As measured, unstrained MnB (Cmcm) has a saturation moment per atom of 0.77 μB (10 K, vibrating-sample magnetometry).
Q: What does LDA give for MnB (manganese boride) (Cmcm, #63) ((001) biaxial strain, ε = +2%)?
A: The net magnetic moment μ is 0.77 μB/atom.

Task: estimate the HSE06 result for VTe (vanadium telluride) (Cmcm, #63).
Answer: net magnetic moment μ 0.00 μB/atom